{"compound": "V3Co2Pt2", "space_group": "Cmmm, #65", "method": "DFT-r2SCAN", "V/N [Å³ per atom]": 13.2}
{"compound": "LaSn", "space_group": "Cmcm, #63", "method": "DFT-r2SCAN", "V/N [Å³ per atom]": 32.2}
{"compound": "A15 niobium-three-tin", "space_group": "Pm-3n, #223", "observed": "volume = 18.33 Å³/atom (diffraction)", "method": "MS2", "V/N [Å³ per atom]": 18.4}
{"compound": "Rh2NiSn", "space_group": "Fm-3m, #225", "observed": "volume = 14.44 Å³/atom (diffraction)", "method": "DFT-r2SCAN", "V/N [Å³ per atom]": 14.5}
{"compound": "La4C2S", "space_group": "C2/m, #12", "method": "r2SCAN+rVV10", "V/N [Å³ per atom]": 25.6}
{"compound": "La2AlGe", "space_group": "Amm2, #38", "method": "DFT-r2SCAN", "V/N [Å³ per atom]": 28.1}
{"compound": "Ba4RhPt", "space_group": "C2/c, #15", "method": "r2SCAN+rVV10", "V/N [Å³ per atom]": 41.7}
{"compound": "rock-salt YSb", "space_group": "Fm-3m", "observed": "volume = 29.28 Å³/atom (diffraction)", "method": "revTPSS", "V/N [Å³ per atom]": 29.3}